{"compound": "CdMg3Se2Te2", "space_group": "Cmm2", "method": "PBE", "bulk modulus [GPa]": 39}
{"compound": "NaLiAg2Cl4", "space_group": "Pmm2", "method": "PBE", "mean electron mass [m_e]": 0.39}
{"compound": "Sn4C3Ge", "space_group": "P3m1", "method": "r2SCAN", "density of states within about 0.2 eV of the Fermi level [states/eV per atom]": 0.215}
{"compound": "FePb2TaO6", "space_group": "Fm-3m", "system": "substitutional zirconium on the iron site, 1 out of 4", "method": "PBEsol", "substitution energy [eV]": -6.61}
{"compound": "Bh-ordered CoPt", "system": "(11-20) face, 8.0 Å slab", "method": "PBEsol", "mean distance to the nearest neighbour [Å]": 2.465, "distance between the film's outermost nuclei [Å]": 6.721, "shortest distance between two atoms [Å]": 2.385}
{"compound": "delta-TiH2", "space_group": "Fm-3m", "system": "substitutional fluorine on the hydrogen site, 1 out of 16", "method": "PBE", "lattice constant a [Å]": 4.487, "mean distance from the doped site to its 4 nearest neighbours [Å]": 2.036, "change in volume per atom [%]": 4.442}
{"compound": "ZrSiTe", "space_group": "P4/nmm", "method": "PBEsol", "volume [Å³/atom]": 20.6, "observed": "volume 21.58 Å³/atom (diffraction)"}
{"compound": "AgCuIn4", "system": "(100) film, about 10 Å thick", "method": "WC", "remark": "doubtful", "density of states within about 0.2 eV of the Fermi level [states/eV per atom]": 0.490}
{"compound": "cinnabar CdTe", "space_group": "P3121", "system": "(10-10) surface, 9.1 Å film", "method": "PBE+D3", "calculated band gap [eV]": 0.71, "observed": "bulk CdTe (F-43m): band gap 1.45 eV (bulk)"}
{"compound": "Al2SbAs", "space_group": "P-4m2", "method": "PBEsol", "remark": "doubtful: it includes the strain energy of another functional's geometry", "energy of mixing from AlSb and AlAs in the F-43m structure [meV/atom]": 33.00}
{"compound": "R-MnO2", "system": "(100) face, 18.1 Å slab", "method": "HSEsol", "remark": "not the ground state", "largest spin moment on one atom [μB]": 2.583}
{"compound": "Na4Ni2AlGaF14", "space_group": "C2/m", "method": "PET-OMat-S+D3(BJ) (machine-learned potential)", "remark": "not the ground state", "volume [Å³/atom]": 12.3}
{"compound": "W2Ta2SeSTe6", "space_group": "Pm", "method": "PBEsol", "density of states within about 0.4 eV of the Fermi level [states/eV per atom]": 0.425, "energy of mixing from WTaSeTe3 and WTaSTe3 in the Pm structure [meV/atom]": 2.896}
{"compound": "Al4PAs2Sb", "space_group": "R3m", "system": "(11-20) face, 10.2 Å slab", "method": "HSEsol", "calculated smallest direct gap [eV]": 1.448}
{"compound": "NaBiS2", "space_group": "R-3m", "system": "(11-20) face, 16.3 Å slab", "method": "r2SCAN", "mean distance to the nearest neighbour [Å]": 2.684, "distance between the film's outermost nuclei [Å]": 14.18, "shortest distance between two atoms [Å]": 2.576}
{"compound": "NbW4", "space_group": "I4/mmm", "system": "neutral antisite niobium on the tungsten sublattice (next to 4 Nb and 4 W), 25-site supercell", "method": "r2SCAN", "mean outward shift of the defect site's first shell of neighbours [Å]": 0.013, "largest shift of a host atom [Å]": 0.014}
{"compound": "CuH2", "space_group": "P4_2/mnm", "system": "(100) face, 8.3 Å slab", "method": "LDA", "calculated band gap [eV]": 0.00}
{"compound": "Sr2HfZrO6", "space_group": "P2_1/c", "method": "PBE", "volume [Å³/atom]": 14.0}
{"compound": "CrTe", "system": "(10-10)-oriented slab, thickness ≈ 10 Å", "method": "LDA (VWN)", "density of states within about 0.2 eV of the Fermi level [states/eV per atom]": 0.655, "spin polarisation near the Fermi level [%]": 36.09, "largest spin moment on one atom [μB]": 3.384}
{"compound": "CsGaS2-mC16", "space_group": "C2/c", "system": "neutral Cs vacancy, 32-atom cell, from the pure elements", "method": "r²SCAN+D4", "remark": "doubtful: it includes the strain energy of another functional's geometry", "defect formation energy [eV]": 4.46}
{"compound": "ZnCdBi4O12", "space_group": "Pm", "method": "MACE-MPA-0+D3(BJ) (machine-learned potential)", "transverse speed of sound in a polycrystal [km/s]": 2.226, "elastic Debye temperature [K]": 306.6}
{"compound": "hcp Hf", "space_group": "P63/mmc", "system": "(10-10) surface, 11.0 Å film", "method": "PBE", "work function [eV]": 3.90, "observed": "Hf (P63/mmc): work function 3.53 eV (thermal work function, thermionic)"}
{"compound": "Ga2TeSe", "space_group": "R3m", "method": "HSE06@PBE", "remark": "doubtful: the step to a band edge, which was taken from another method's bands, may not hold here", "calculated smallest direct gap [eV]": 0.639, "observed": "GaTe0.5Se0.5 (alloy, monoclinic, C2/m): band gap 1.8 eV (nanostructure, photoluminescence)"}
{"compound": "SnSiO4", "space_group": "P21", "method": "MACE-MPA-0 (machine-learned potential)", "remark": "doubtful: it relaxed to a cell whose proportions differ from the given one's by over 8%", "volume [Å³/atom]": 17.9}